Compound  Space group  Case  Functional  Result  measured
GeSb₂Te₄ (GST124)  R3m, rhombohedral  -  vdW-DF-cx  density 6.47 g/cm³; energy above competing phases 12 meV/atom  GeSb2Te4 (stable, layered, R-3m): density = 6.467 g/cm³ (calculated from lattice parameters)
BiZn₂O₆As  Pnma, orthorhombic  -  a fit to the RPA's screening (on r2SCAN's bands)  inverse range of the screening 1.36 Å⁻¹  -
NbNaO₂  P6₃/mmc, hexagonal  -  HSE06  computed band gap 2.30 eV  -
β-dicalcium silicate  P2₁/c, monoclinic  -  r2SCAN  computed band gap 5.66 eV  -
TiLaOSe₂  C2/m, monoclinic  -  r2SCAN  volume 19.8 Å³ per atom  -
orthorhombic CoLa₂O₄  -  -  r2SCAN+U  shear modulus 62 GPa; Young's modulus 162 GPa  -
BaTi₄O₉ (barium tetratitanate)  Pmmn, orthorhombic  -  r2SCANh  electronic permittivity 4.88; lowest optical vibration at Γ 49 cm⁻¹; highest vibration at Γ, with the longitudinal shift 969 cm⁻¹  -
SnGa₂Te  I4̄2d, tetragonal  -  r2SCAN+rVV10  lattice thermal conductivity in its best direction at 300 K by the Boltzmann equation in r2SCAN 9.76 W/(m K)  -
Ga3AlSe4  P63mc  -  HSE06  computed least direct gap 2.09 eV  -
Ba₅Si₈O₂₁  Cc, monoclinic  -  r2SCAN  volume 15.7 Å³ per atom  Ba5Si8O21 (C2/c): volume = 15.52 Å³/atom (diffraction)
SnAg₂Te₂Se  Cc, monoclinic  -  r2SCAN  density 5.89 g/cm³; energy above competing phases 20 meV/atom; cohesive energy 2.86 eV/atom  -
ZnCdS₂  P4̄m2, tetragonal  -  Boltzmann equation in r2SCAN  share of the lattice thermal conductivity that is tunnelling between modes at 300 K by the Boltzmann equation in r2SCAN 0.43 %; ratio of the lattice thermal conductivity in r2SCAN at 300 K in the best direction to that in the worst 1.08; lattice thermal conductivity in r2SCAN at 300 K in the worst direction 13.32 W/(m K); mean width of the phonons, as a share of their frequency, in r2SCAN at 300 K 1.1 %; mean lattice thermal conductivity at 300 K by the Boltzmann equation in r2SCAN 14.03 W/(m K)  -
LiMg3Ga3  C2/m  (010) surface  r2SCAN  work function 3.89 eV  -
ReTi₂B₂(301) surface  P4/mbm, tetragonal  -  r2SCAN  surface energy 3.64 J/m²  -
ZnTe₆O₁₃  R3̄, rhombohedral  -  r2SCAN  electronic permittivity 4.91; lowest optical vibration at Γ 52 cm⁻¹; highest vibration at Γ, with the longitudinal shift 788 cm⁻¹; lowest polar vibration 56 cm⁻¹; static birefringence 2.28  -
sulvanite-type copper tantalum selenide  P4̄3m, cubic  -  AMSET without the carriers' screening of phonons (r2SCAN's bands fitted to HSE06's, with spin-orbit coupling)  Seebeck coefficient with 10¹⁹ electrons per cm³ at 600 K by AMSET -527 μV/K; rate at which polar phonons scatter electrons in the pure crystal at 600 K 21.3 per ps; share of polar phonons in the pure crystal's scattering of electrons at 600 K 67 %  -